Experiment gives Zr (P63/mmc) a volume of 23.28 Å³/atom (diffraction). When alpha-Zr (P63/mmc) is calculated with DFT-PBE, the volume is 23.4 Å³/atom.
In experiments on unstrained BN (F-43m), the volume is 5.91 Å³/atom (diffraction). When boron nitride (BN) (P6̄m2) ((0001) in-plane biaxial strain of -2.4%) is calculated with r2SCAN+rVV10, the volume is 8.3 Å³/atom.
We ran GFN1-xTB (tight binding) on Ga3AlP4 (Amm2) (-1% biaxial strain in the (001) plane) and found that its volume is 22.0 Å³/atom.
When Pb3Sn2ZnS6 (P4mm) (at 1 GPa) is calculated with PET-OMat-S (machine-learned potential), the volume is 24.7 Å³/atom.
In the lab, unstrained KF (Fm-3m) shows a volume of 19.11 Å³/atom (diffraction). We ran MACE-MPA-0 (machine-learned potential) on potassium fluoride (KF) (Fm3̄m) ((001) in-plane biaxial strain of +0.8%) and found that its volume is 20.2 Å³/atom.
We ran GFN1-xTB (tight binding) on RuCoNi₂Si₈ (R3m) and found that its volume is 14.9 Å³/atom.
When Al₂SeS (P6₃mc) is calculated with PBE+D4, the volume is 22.9 Å³/atom.
In the lab, ErVO4 (I41/amd) shows a volume of 13.17 Å³/atom (diffraction). We ran DFT-PBEsol on erbium orthovanadate (ErVO₄) (I4̄m2) and found that its volume is 13.0 Å³/atom.